r2SCAN meta-GGA predicts that α-Ta2C (P-3m1) (P = 9 GPa) has an out-of-plane (c-axis) ρλ product of 19.21 10⁻¹⁶ Ω m².
GGA-PBEsol gives alpha-quartz SiO2 (P3121) (biaxially strained by +2.4% in the (0001) plane) a frequency of the lowest Γ-point optical mode (negative values denote imaginary frequencies) of 104.6 1/cm, a direction-averaged lattice contribution to the thermal conductivity at room temperature of 3.304 W/m·K, a lattice thermal conductivity perpendicular to the c axis at room temperature of 2.921 W/m·K, a lattice thermal conductivity in the c direction at room temperature of 4.069 W/m·K and an average lattice thermal conductivity of the isotopically pure crystal at room temperature of 3.310 W/m·K. Experiment gives unstrained SiO2 (P3121) a thermal conductivity of 10.4 W/(m K) (single crystal, along c, 300 K, TPRC recommended value from compiled measurements). Experiment gives unstrained SiO2 (quartz, P3121) a thermal conductivity of 8.8 W/(m K) (283 K) and a thermal conductivity of 6.69 W/(m K) (single crystal, in the basal plane, approximate value).
GGA-PBEsol gives wurtzite CdS a polycrystalline shear modulus in the Voigt-Reuss-Hill approximation of 17.47 GPa, a Young's modulus (Voigt–Reuss–Hill average) of 47.94 GPa, an elastic tensor component C11 of 87.00 GPa, an elastic tensor component C12 of 53.36 GPa and an elastic tensor component C13 of 45.90 GPa. Experiment gives CdS (P63mc) a shear modulus of 15 GPa (hexagonal, 293 K, polycrystal average from single-crystal data), a Young's modulus of 45 GPa, a C11 of 83.1 GPa (single crystal, 298 K), a C12 of 53.21 GPa (hexagonal, single crystal, 298 K) and a C13 of 51 GPa.
r2SCAN+rVV10 predicts that K2HF (P4/mmm) has a calculated E_gap of 4.47 eV.
GGA-PBEsol predicts that SbPS4 (I-4) has a ρ of 3.383 g/cm³, a mean nearest-neighbour distance of 2.169 Å, an a-axis length of 6.237 Å, a c-axis lattice parameter of 7.090 Å and a mean Sb-site bond distance (CN = 4) of 2.728 Å.
MACE-MPA-0 (machine-learned potential) predicts that W (Im-3m) (biaxially strained by -2% in the (111) plane) has a cell volume per atom of 15.7 A^3/atom. Experimentally, unstrained W (Im-3m) has a volume of 15.85 Å³/atom (298 K, diffraction).
r2SCAN+SOC predicts that HfMoWC2 (R3m) (remark: doubtful: it includes the strain energy of another functional's geometry) has a ΔH_f of -0.24 eV per atom.
GGA-PBEsol predicts that α′-Ag3In (Pm-3m) (P = 2.5 GPa) (remark: doubtful) has a near-Fermi-level density of states (DOS, window half-width ≈ 0.2 eV) of 0.288 states/eV per atom.
GGA-PBE gives 3C-GaP (biaxially strained by +1.6% in the (001) plane) a cell volume per atom of 21.3 A^3/atom. Experimentally, unstrained GaP (F-43m) has a volume of 20.24 Å³/atom (diffraction).
PET-OMAD-S (machine-learned potential) predicts that zircon-type LaVO4 (remark: without LO-TO splitting) has a maximum zone-center phonon frequency (no LO-TO splitting) of 842 1/cm. Experiment gives LaVO4 (monazite, P21/c) a highest zone-centre phonon of 881 cm⁻¹ (infrared).
rev-vdW-DF2 gives BN (P63/mmc) an energy relative to wurtzite of 1751 meV per atom.
DFT-LDA predicts that MgZn2O3 (I-4m2) (biaxially strained by +1% in the (100) plane) has a cell volume per atom of 11.7 A^3/atom.
GGA-PBEsol gives Na2O (Fm-3m) a B_0 of 49 GPa. As measured, it has a bulk modulus of 55.6 GPa (synchrotron powder X-ray diffraction in a diamond anvil cell).
EAM (force field) gives body-centered cubic Nb (biaxially strained by +1.5% in the (001) plane) a strain energy of 5.179 meV per atom and an average in-plane stress (σ_xx + σ_yy)/2 (tensile > 0) of 2.890 GPa.
SevenNet-l3i5 (machine-learned potential) gives 3C-SiC (F-43m) (biaxially strained by +2% in the (110) plane) a strain energy of 11.47 meV per atom and an average in-plane stress (σ_xx + σ_yy)/2 (tensile > 0) of 8.579 GPa.
r2SCAN+D3(BJ) gives LaPb3 (Pm-3m) (P = 4 GPa) a near-Fermi-level density of states (DOS, window half-width ≈ 0.2 eV) of 0.606 states/eV per atom.